Computed values

## Ni2SiO5 (Cmc21, #36)
DFT-r2SCAN results
net moment: 0.25 μB per atom

## Fe7Co5Ni2 (P2/m, #10), -1% biaxial strain in the (001) plane
DFT (LDA) results
net moment: 2.10 μB per atom

## TiPdSi2 (Pmn21, #31)
PET-MAD-S 1.6 (machine-learned potential) results
volume: 14.3 Å³ per atom

## ordered Cd0.5Zn0.5S (P3m1, #156), +1% biaxial strain in the (0001) plane
PBE+U results
mean electron mass: 0.16 electron masses

## copper chromium disulfide (CuCrS2) (R3m, #160)
DFT-PBE results
largest spin moment on one atom: 2.661 μB
expt.: ordered moment = 2.37 μB (for Cr, by neutron diffraction)

## Ba2YTaF12 (C222, #21), +1% uniaxial strain along [010]
GLLB-SC results
theoretical band gap: 8.26 eV

## LiGaF4 (R-3m)
PBE+D3(BJ) results
remark: doubtful
hole mass (harmonic mean over directions): 2.946 m_e

## θ-dinickel silicide
DFT-PBE results
remark: doubtful: it includes the strain energy of another functional's geometry
energy of formation: -0.48 eV per atom
expt.: Ni2Si (δ, orthorhombic, Pnma): formation enthalpy = -33.6 kcal/mol, or -0.486 eV/atom

## Ga4AlAs5 (Imm2), -2.25% uniaxial strain along [100], other dimensions held
DFT-r2SCAN results
theoretical band gap: 1.20 eV
expt.: Al0.2Ga0.8As (alloy, F-43m): band gap = 1.7 eV (film, host layers of quantum well solar cell)

## ordered Hf0.5Zr0.5O2 (Pc, #7)
PBE0@PBE results
theoretical smallest direct gap: 6.942 eV

## Sr2SiCO6 (R32), +1% biaxial strain in the (0001) plane
GLLB-SC results
theoretical smallest direct gap: 7.035 eV

## Ba2TiNbO6 (P4/mmm)
DFT-PBEsol results
volume: 13.2 Å³ per atom

## Cu3In2AlO6 (C2/m), +1.5% uniaxial strain along [001]
PBEsol+D3 results
remark: doubtful
hole mass (harmonic mean over directions): 1.287 m_e

## ordered Sn0.5Ge0.5C6 (R3m, #160)
PET-OMat-S (machine-learned potential) results
volume: 8.0 Å³ per atom

## wurtzite aluminum monophosphide (P63mc, #186)
PET-MAD-S 1.6 (machine-learned potential) results
shear modulus (Hill average): 48.26 GPa
Young's modulus (Hill average): 121.0 GPa
elastic constant C11: 152.3 GPa
elastic constant C12: 54.38 GPa
elastic constant C13: 36.69 GPa
elastic constant C33: 175.6 GPa

## LaAl2Ge2 (P-3m1), +1.5% biaxial strain in the (0001) plane, other dimensions held
DFT-PBEsol results
remark: without LO-TO splitting
top optical phonon: 278 cm⁻¹

## FePdB2 (Amm2, #38), +2.4% biaxial strain in the (001) plane, other dimensions held
DFT-PBE results
remark: doubtful
energy relative to the unstrained cell: 16.16 meV/atom

## ditantalum pentoxide (Ta2O5) (Pmmn, #59)
SevenNet-l3i5 (machine-learned potential) results
energy of formation: -2.84 eV per atom
expt.: Ta2O5 (phase not stated): formation enthalpy = -3.029 eV/atom (298 K)

## SnMoS4 (P21/m, #11), -1% biaxial strain in the (001) plane
PBE+D3(BJ) results
density of states within about 0.4 eV of the Fermi level: 0.245 states/eV per atom
energy relative to the unstrained cell: 2.388 meV/atom
mean in-plane stress, positive in tension: -1.916 GPa

## ordered Zr0.25Hf0.75O2 (P2/m, #10)
DFT (LDA) results
remark: without LO-TO splitting
top optical phonon: 811 cm⁻¹

## ordered Al0.5Ga0.5P (P3m1, #156), -1% biaxial strain in the (0001) plane
DFT-PBE results
volume: 20.5 Å³ per atom

## 1T-vanadous chloride
PET-OMat-S+D3(BJ) (machine-learned potential) results
remark: not the ground state
volume: 20.8 Å³ per atom

## Li2PbWO6 (P4/m)
GW (G0W0@PBE) results
theoretical smallest direct gap: 0.615 eV

## ordered Ge0.875Si0.125 (P3m1, #156), -2.25% uniaxial strain along [11-20]
DFT (LDA) results
energy relative to the unstrained cell: 5.269 meV/atom
uniaxial stress, positive in tension: -3.512 GPa

## ZrWMo2N4 (P2/m, #10), -1.5% uniaxial strain along [010]
DFT-PBEsol results
volume: 10.3 Å³ per atom

## Pb3SnTi2O9 (Cm, #8)
DFT-HSE06 results
theoretical smallest direct gap: 3.948 eV

## NbW3 (P2/m)
SevenNet-0 (machine-learned potential) results
volume: 16.6 Å³ per atom

## VZr4Ti3Si8 (Pm, #6)
DFT-PBE results
energy of formation: -0.77 eV per atom

## In4AlP4As (Imm2)
GFN1-xTB (tight binding) results
shear modulus (Hill average): 23.26 GPa
Young's modulus (Hill average): 62.47 GPa
Poisson's ratio (Hill average): 0.343
Vickers hardness (empirical estimate): 3.512 GPa
longitudinal speed of sound in a polycrystal: 4.675 km/s
transverse speed of sound in a polycrystal: 2.285 km/s

## FeCo2Ni (P3m1, #156)
DFT-r2SCAN results
net moment: 1.76 μB per atom

## ZrGe2N4 (R3m)
PET-MAD-S 1.6 (machine-learned potential) results
elastic constant C44: 88.64 GPa
Poisson's ratio (Hill average): 0.312
longitudinal speed of sound in a polycrystal: 7.133 km/s
transverse speed of sound in a polycrystal: 3.730 km/s
elastic Debye temperature: 554.2 K

## Co2PtCu4 (R3m, #160)
EAM (force field) results
shear modulus (Hill average): 47.25 GPa
Young's modulus (Hill average): 128.0 GPa
elastic constant C11: 229.0 GPa
elastic constant C12: 116.2 GPa
elastic constant C13: 94.29 GPa
elastic constant C33: 256.4 GPa